With PBEsol, we obtain for Al3Co4Ni2 (P-3m1) (remark: without LO-TO splitting) a highest-frequency Γ mode without LO–TO splitting of 400 cm⁻¹.

With r2SCAN, we obtain for F3Li3MoO3 (R3) a formation energy per atom of -2.76 eV/atom.

With rev-vdW-DF2, we obtain for Mo2SeTe7W2 (P3m1) (+1% strain applied along the [1-100] axis) a theoretical minimum direct band gap of 0.554 eV.

With r2SCAN, we obtain for wurtz-kesterite Ag2S4SiZn ([001] axis strained by +1.5%, remaining dimensions unchanged) a hole effective mass (harmonic mean over directions) of 0.937 m_0, a strain energy of 1.271 meV atom⁻¹ and a uniaxial stress σ (positive in tension) of 1.397 GPa.

With SevenNet-0 (machine-learned potential), we obtain for Ga3Pt4Y2Zn (P-4m2) (remark: without LO-TO splitting) a highest-frequency Γ mode without LO–TO splitting of 242 cm⁻¹.

With PBEsol, we obtain for Ga10La2Ni (I4/mmm) (under biaxial strain of +3% in the (100) plane) a volume per atom of 19.1 A^3/atom.

In experiments on unstrained Ca2O4Sn (Pbam), the band gap is 5.05 eV. With HSE06, we obtain for Ca2O4Sn (Pbam) (under biaxial strain of +2% in the (100) plane) a theoretical minimum direct band gap of 4.370 eV, a strain energy of 8.180 meV atom⁻¹ and a mean in-plane stress (negative in compression) of 5.107 GPa.

With r2SCAN, we obtain for Zr3Fe2Cu (P4/mmm) a volume per atom of 16.2 A^3/atom.

With r2SCAN+SOC, we obtain for PdV4 (Fmmm) (pressure: 4 GPa) a D(E) averaged from about 0.2 eV below to about 0.2 eV above EF of 1.161 states/eV per atom.

With r2SCAN, we obtain for PdPt3Si4 (P-1) a volume per atom of 15.0 A^3/atom.

Experimentally, unstrained Rh2SnU2 (P4/mbm) has a = 7.529 Å. With PBEsol, we obtain for Rh2SnU2 (P4/mbm) (under biaxial strain of +3% in the (001) plane) a lattice parameter a of 7.757 Å, a c-axis lattice parameter of 3.348 Å, a mass per unit volume of 13.20 g/cm3, a ⟨dNN⟩ of 2.803 Å, a minimum distance from U to its nearest neighbors of 2.747 Å and a longest U–neighbour distance in the first coordination sphere of 2.888 Å.

Calculations on ordered In0.5Ga0.5As (Fd-3m) with OFR2 (remark: doubtful: it includes the strain energy of another functional's geometry) yield a formation energy per atom of -0.08 eV/atom.

Calculations on Al4Nb2Sc (I4/mmm) (fixed LuNb2Al4 cell) with PBEsol yield a ⟨dNN⟩ of 2.721 Å and a mean Sc-site bond distance (CN = 20) of 3.367 Å.

With MACE-MPA-0 (machine-learned potential), we obtain for AgAl4Co3 (P4/mmm) (remark: without LO-TO splitting) a highest-frequency Γ mode without LO–TO splitting of 355 cm⁻¹.

In experiments on MnTe (P63/mmc), the volume is 25.20 Å³/atom (diffraction). Calculations on MnTe (I-4m2) with optB86b-vdW yield a volume per atom of 29.7 A^3/atom.

With SOGGA, we obtain for SSb4Sc5 (I4/m) a formation energy per atom of -1.13 eV/atom.